Simulation summary

- Sb2Se2Te (space group R-3m, rhombohedral): HSE06@PBE computed smallest direct gap 0.441 eV
- Eu3Au7B2 (space group P6_3/mmc, hexagonal): PBE+U volume 19.9 Å³ per atom
- strontium germanate (SrGeO3) (space group R32, rhombohedral), external pressure of 20 GPa: MACE-MPA-0 (machine-learned potential) lowest optical phonon at the zone centre (negative if imaginary) -67.59 cm⁻¹
- Nb3Ru2Al7 (space group Fmmm, orthorhombic), -1% biaxial strain parallel to (100): MACE-MPA-0 (machine-learned potential) volume 15.6 Å³ per atom
- copper indium diselenide (CuInSe2) (space group P6_3/mmc, hexagonal): GGA-PBE density 5.062 g/cm³, mean distance to the nearest neighbour 2.396 Å, lattice constant a 4.143 Å, lattice constant c 14.85 Å, mean distance from the Se site to its first shell of neighbours 2.262 Å [experiment: CuInSe2 (I-42d): density 5.65 g/cm³ (298 K)]
- CoNi2RhAl4 (space group P4/mmm): GGA-PBEsol density 6.679 g/cm³, mean distance to the nearest neighbour 2.476 Å
- LaZnPO (space group P4/nmm, tetragonal), -0.5% biaxial strain parallel to (100): HSE06@PBE computed smallest direct gap 1.428 eV [experiment: unstrained LaZnPO (P4/nmm): band gap 1.5 eV (approximate)]
- NiP2GeSe6 (space group C2), on the lattice of NiP2SnSe6: rev-vdW-DF2 mean distance to the nearest neighbour 2.338 Å, mean distance from the Ge site to its 6 nearest neighbours 2.874 Å
- Lu4IrAuAg2 (space group R-3m): PET-OMAD-S (machine-learned potential) bulk modulus 100 GPa
- Mg4SSeTe2 (space group P1, triclinic): PET-OMAD-S (machine-learned potential) transverse speed of sound in a polycrystal 1.946 km/s, elastic Debye temperature 213.5 K
- cesium silver antimony iodide (Cs2AgSbI6) (space group P4/mmm, tetragonal), +3.6% biaxial strain parallel to (100): LAK volume 48.7 Å³ per atom
- HfZr2SiO8 (space group I-4, tetragonal): GGA-PBE mean electron effective mass 2.97 electron masses
- R8 germanium (space group R-3, rhombohedral), -1.5% biaxial strain parallel to (11-20): GGA-PBEsol volume 20.2 Å³ per atom [experiment: unstrained Ge (Fd-3m): volume 22.64 Å³/atom (298 K, diffraction)]
- MnFe2Ni9 (space group P-3m1, trigonal), -3% biaxial strain parallel to (0001): MEAM (force field) volume 10.8 Å³ per atom
- HfSn3O8 (space group Cmmm, orthorhombic), -1% biaxial strain parallel to (001): GGA-PBE energy relative to the unstrained cell 2.548 meV/atom, mean in-plane stress, positive in tension -2.973 GPa
- WSSe, nanosheet: GGA-PBEsol mean in-plane Young's modulus of the sheet 136.9 N/m